DFT results

compound; symmetry; case; method; remark; largest on-site spin moment [μB]; expt.
orthorhombic FeAlF5; Immm, No. 71; -; GGA-PBE; -; 3.659; -
Li2VAlO4; P2/m; -; GGA-PBE; -; 1.798; -
rhombohedral ordered Ga0.5Al0.5P; R3m, No. 160; V_P× center (next to 1 Al and 3 Ga), 28-atom supercell; r²SCAN; -; 0.087; -
Mo4GaSe8; F-43m; -; LDA; -; 0.000; -
corundum-type Cr2O3; -; -; mBJ; -; 2.723; ordered moment = 2.8 μB (for Cr, 4.2 K)
rhombohedral MnGeCl6; R3, No. 146; -; GGA-PBEsol; -; 4.267; -
Ta2O5; Cmmm; Zr substituting for Ta, 25% Zr; GGA-PBEsol; -; 0.175; -
tetragonal GdPd2P2; I4/mmm, No. 139; -; GGA-PBE; -; 6.898; -
stishovite (SiO2); P42/mnm; neutral Si vacancy, 24-atom cell; r²SCAN; -; 0.504; -
(0001) rhombohedral MgCuO3 surface; R-3, No. 148; slab thickness = 13.7 Å; r²SCAN+D3(BJ); -; 0.829; -
rock-salt CsCl; Fm-3m; neutral Cs vacancy, 32-atom cell; r²SCAN; -; 0.102; -
orthorhombic Cu2FeSnS4; Fmm2, No. 42; -; GGA-PBE; -; 3.168; -
rhombohedral ZnSnN2; R3m, No. 160; Zn_Sn× center, 28-atom supercell; LDA; -; 0.000; -
H2NiO2; P-3m1; sheet, 1 layer; r²SCAN+rVV10; -; 1.685; -
rhombohedral TiFeCl6; R3, No. 146; nanosheet, 1-layer; r²SCAN+rVV10; doubtful: the cells may be in different spin or electronic states, so their differences needn't come from the stated change; 3.757; -
PbSb2O6; P-31m; W substituting for Sb, 1 in 12; r²SCAN; doubtful; 0.384; -
stranskiite (CuZn2As2O8); -; (001)-oriented surface, slab thickness = 18.8 Å; r²SCAN+D3(BJ); -; 0.688; -
Cr2Cl3Br3; R3; -; MS2; -; 2.899; -
(11-20) hexagonal TiN surface; P-6m2, No. 187; slab thickness = 7.2 Å; GGA-PBEsol; doubtful; 0.200; -
HfZrSiGeO8; I-4; Nb substituting for Zr, 1 in 4; GGA-PBE; doubtful; 0.552; -
hexagonal Tl2VCS; P-6m2, No. 187; -; PW91; doubtful; 0.932; -
monoclinic GdGaO3; C2/m, No. 12; -; r²SCAN+D3(BJ); -; 6.852; -
triclinic NaMnO2; P-1, No. 2; -; WC; -; 3.404; ordered moment = 2.92 μB (for Mn, neutron powder diffraction)
CsFeS2; Imm2; -; r²SCAN; -; 3.268; -
hexagonal GdCl3; -; -; HSE; -; 6.862; -
A-type Lu2O3; P-3m1; Pb substituting for Lu, under -1.5% of biaxial strain in the (0001) plane, 1 in 12; GGA-PBE; -; 0.223; -
trigonal YLuO3; P3m1, No. 156; Ti_Y center, site fraction 1/6; GGA-PBE; -; 0.837; -
rhombohedral BaTiO3; R3m, No. 160; V_Ti× center, 35-atom supercell; GGA-PBE; -; 0.266; -
Hf2TiGeO8; Cm; neutral Hf vacancy (site 1 of 2), 36-atom cell; GGA-PBE; -; 0.465; -
CdCl2-type CoCl2; R-3m, No. 166; nanosheet, 1-layer; LDA; -; 2.466; -
BaFe2Se3; Pnma; (001) surface, 4.5 Å film; GGA-PBE; not the ground state; 3.363; -
MnAl2O4 spinel; -; -; LAK; -; 4.437; ordered moment = 3.3 μB (spinel, for Mn, neutron diffraction)